| Formula | Space group | System | Functional | Remark | Result | measured |
|---|---|---|---|---|---|---|
| YCu₂Ga₂ | I4/mmm, #139 | neutral Y_Ga defect, calculated in a cell of 25 atoms | TM | - | density of states within about 0.4 eV of the Fermi energy 0.500 states/eV per atom | - |
| SnGe₂ | Imma, #74 | (001) slab, H-passivated thin film, t = 12.0 Å | hybrid DFT (HSE06) | - | calculated band gap 0.68 eV | - |
| Be₃Nb | R3̄m, #166 | - | DFT (PBEsol) | - | density of states within about 0.4 eV of the Fermi energy 0.333 states/eV per atom | - |
| Hf₃Zr₃CoAl₂ | P6̄2m, #189 | - | mBEEF | - | volume per atom 19.3 Å3/atom | - |
| M'-LuTaO4 | P2/c | - | MACE-MPA-0+D3(BJ) (machine-learned potential) | - | volume per atom 11.8 Å3/atom | volume 11.92 Å³/atom (diffraction) |
| Ga₂Al₂NP₃ | P1, #1 | neutral Ga_P defect (site 3 of 3), 32-atom cell, chemical potentials of the pure elements | vdW-DF-C09 | doubtful: it includes the strain energy of another functional's geometry | defect formation energy 2.70 eV | - |
| YSc4InN6 | P-3m1 | neutral N vacancy (next to 6 Sc), 36-atom cell, from the pure elements | r²SCAN+D3(BJ)-ATM | - | defect formation energy 3.89 eV | - |
| Na₃CrO₄ | I4̄2m, #121 | (100) slab, 5.0 Å thick | DFT (PBEsol) | - | E_vac − E_CBM 1.85 eV | - |
| Nb₂Mn₃Ge | P6₃/mmc, #194 | - | DFT (r2SCAN) | - | c13 60.02 GPa; c33 328.5 GPa; c44 74.41 GPa; maximum site-projected spin moment 2.023 μ_B; ν (Hill average) 0.194; longitudinal wave velocity of the polycrystalline aggregate 5.662 km/s | - |
| Ta6Fe7 | R-3m | (10-11) surface, 12.3 Å film | optPBE-vdW | doubtful: it includes the strain energy of another functional's geometry | surface energy σ 3.17 J/m^2 | - |
| Ta2Se | P4/nmm | Fe substituting for Ta (14-fold site), 1 in 16 | DFT (r2SCAN) | - | density of states within about 0.4 eV of the Fermi energy 0.555 states/eV per atom; degree of spin polarisation around EF 3.12 %; total magnetization of the cell 3.597 μ_B; maximum site-projected spin moment 2.788 μ_B | - |
| ZrTi2C3 | I4/mmm | (100) surface, 9.4 Å film | DFT (PBEsol) | - | surface energy σ 3.52 J/m^2 | - |
| La3Se2S | P-3m1 | neutral Se-on-S antisite, 24-atom cell | DFT (r2SCAN) | - | density of states within about 0.4 eV of the Fermi energy 0.576 states/eV per atom | - |
| Cd₆Se₅Te | Pmm2, #25 | neutral Oᵢ defect, 24-atom cell, chemical potentials of the pure elements | optB86b-vdW | doubtful: it includes the strain energy of another functional's geometry | defect formation energy -0.27 eV | - |
| MgScNi | Cmcm | (001) surface, 3.8 Å film | hybrid DFT (HSE06) | - | density of states within about 0.2 eV of the Fermi energy 0.706 states/eV per atom | - |
| PtAuAg₂ | R3̄m, #166 | (112̄0) slab, 5.6 Å thick | DFT (r2SCAN) | - | electron work function 4.50 eV | - |
| Mg₂Rh₂Zn | P4/mbm, #127 | - | OFR2 | - | density of states within about 0.4 eV of the Fermi energy 0.551 states/eV per atom | - |
| RhPd₈ | I4/mmm, #139 | neutral Hᵢ defect, 27-atom supercell, Rh-rich conditions | DFT (r2SCAN) | - | defect formation energy -0.04 eV | - |
| CaPd₁₂ | P6/mmm, #191 | Ni_Pd defect (10-fold site), 1 in every 36 substituted | HISS | doubtful | total magnetization of the cell 12.51 μ_B | - |
| YCo₂In | Pmma, #51 | (001) slab, 7.1 Å thick | DFT (PBEsol) | - | ⟨dNN⟩ 2.508 Å; film thickness measured between the outermost atomic centers 4.858 Å; separation of the closest pair of atoms 2.381 Å | - |
| ordered In₀.₂₅Ga₀.₅Al₀.₂₅As | Amm2, #38 | Be_Al defect, 1 in every 4 substituted | hybrid DFT (HSE06) | - | calculated maximum gap around the Fermi energy 1.225 eV; calculated HOMO-LUMO energy gap ΔEHL 0.000 eV | - |
| MgY₂Au | P4/mmm, #123 | (110) slab, 10.4 Å thick | DFT (r2SCAN) | - | ⟨dNN⟩ 3.036 Å; film thickness measured between the outermost atomic centers 7.855 Å; separation of the closest pair of atoms 2.948 Å | - |
| ordered Sn₀.₂₅Ge₀.₇₅ | R3m, #160 | (112̄0) slab, H-passivated thin film, t = 4.2 Å | DFT-LDA | - | surface energy referenced to the bulk and molecular H₂ 0.191 J/m^2 | - |
| NiRh₂S₄ | I4₁/amd, #141 | P_S defect, 1 in every 16 substituted | DFT (r2SCAN) | - | density of states within about 0.4 eV of the Fermi energy 0.541 states/eV per atom | - |
| NiHfAs2 | - | (001) film, about 13 Å thick (on the ordered crystal's own axes), with Bi for the outermost As | DFT-LDA | - | electron work function 4.21 eV | - |
| A-lanthana | - | neutral Hᵢ defect, calculated in a cell of 30 atoms | DFT (PBEsol) | - | calculated maximum gap around the Fermi energy 3.467 eV; calculated HOMO-LUMO energy gap ΔEHL 0.000 eV | undoped La2O3 (P-3m1): band gap 6.0 eV |
| HfNb₂MoC₄ | C2/m, #12 | (010) slab, 4.7 Å thick | DFT (PBEsol) | - | electron work function 4.06 eV | - |
| SrBeAsH | P3m1 | (11-20) surface, 7.9 Å film | DFT (r2SCAN) | - | IP 4.28 eV | - |
| CaTiN₂ | Pmmn, #59 | (100) slab, 5.4 Å thick | hybrid DFT (HSE06) | - | calculated min. direct gap 2.696 eV | - |
| TaSn₄S₇Se₃ | P3m1, #156 | neutral Sᵢ defect, calculated in a cell of 45 atoms | r²SCAN+D3(BJ) | - | density of states within about 0.4 eV of the Fermi energy 0.159 states/eV per atom | - |
| ordered Zn₀.₂Cd₀.₈Se₀.₂S₀.₈ | P1, #1 | - | DFT (PBEsol) | - | conduction-band effective mass 0.11 m_0 | - |
| RbFeS₂O₈ | P3̄, #147 | - | DFT (r2SCAN) | not the ground state | unit-cell edge length a 4.877 Å; cell length c 8.303 Å | - |